Task: estimate the DFT-HSE06 result for CaCdZn2O4 (Amm2, #38) ((010) plane strained biaxially by +3%, remaining dimensions unchanged).
Answer: calculated direct band gap 2.207 eV

Task: estimate the GFN1-xTB (tight binding) result for SnSi5 (P3m1, #156) (+0.5% (0001) biaxial strain).
Answer: lowest ω_opt(Γ) (< 0 if imaginary) 51.87 cm-1

Task: estimate the PET-OMat-S (machine-learned potential) result for HgZn3S2Te2 (P3m1).
Answer: average volume per atom 26.4 Å3/atom

Q: What does PET-OMat-S (machine-learned potential) give for Ca2Cu (Pnma, #62) (uniaxially strained by +2.4% along [100])?
A: The average volume per atom is 30.4 Å3/atom.

Task: estimate the PET-OMAD-S (machine-learned potential) result for TeP2 (P63/mmc, #194) (keeping the WP2 lattice) (remark: without LO-TO splitting).
Answer: highest-frequency Γ mode without LO–TO splitting 739 cm-1

Task: estimate the DFT-PBE result for BaHgO2 (R-3m, #166).
Answer: average volume per atom 25.0 Å3/atom
In the lab, BaHgO2 (P6322) shows a volume of 20.59 Å³/atom (diffraction).

Q: What does RPBE give for Al3NiN (Pm-3m, #221)?
A: The bulk elastic modulus is 137 GPa.

Q: What does DFT-PBE give for awaruite (Ni3Fe) (-1% (001) biaxial strain)?
A: The magnetic moment is 1.21 μB per atom.
Experimentally, unstrained Fe0.25Ni0.75 (Pm-3m) has a saturation moment per atom of 1.22 μB (single crystal, 300 K, atomically ordered, volume magnetization).

Task: estimate the DFT-PBE result for ScGaAl2N4 (P-42m, #111) (-0.8% (001) biaxial strain).
Answer: E(ε) − E(0) 1.037 meV atom⁻¹ and avg. in-plane stress (+ = tension) -1.658 GPa

Task: estimate the GLLB-SC result for InAlN2 (P3m1, #156) (uniaxially strained by +0.75% along [1-100]).
Answer: harmonic average of the effective mass of holes over crystal directions 0.592 m₀

Q: What does HSE06@PBE give for a freestanding sheet of MgH2O2?
A: The calculated direct band gap is 5.000 eV.

Task: estimate the PET-OMAD-S (machine-learned potential) result for InGaAsP (R3m).
Answer: bulk elastic modulus 63 GPa

Q: What does PET-OMat-S (machine-learned potential) give for LiCo7O8 (R-3m, #166) (remark: doubtful)?
A: The bulk elastic modulus is 150 GPa.

Task: estimate the DFT-r2SCAN result for TiIr3O8 (P2/m) (remark: doubtful: it includes the strain energy of another functional's geometry).
Answer: ΔH_f -1.50 eV/atom

Q: What does DFT-PBEsol give for Ba2TiTaO6 (P4/mmm, #123) (-1% (001) biaxial strain)?
A: The out-of-plane strain normal to (001) is 0.661 %.

Q: What does GW (G₀W₀@PBE) give for Mg5ZnO6 (P-3m1, #164)?
A: The calculated E_g is 6.05 eV.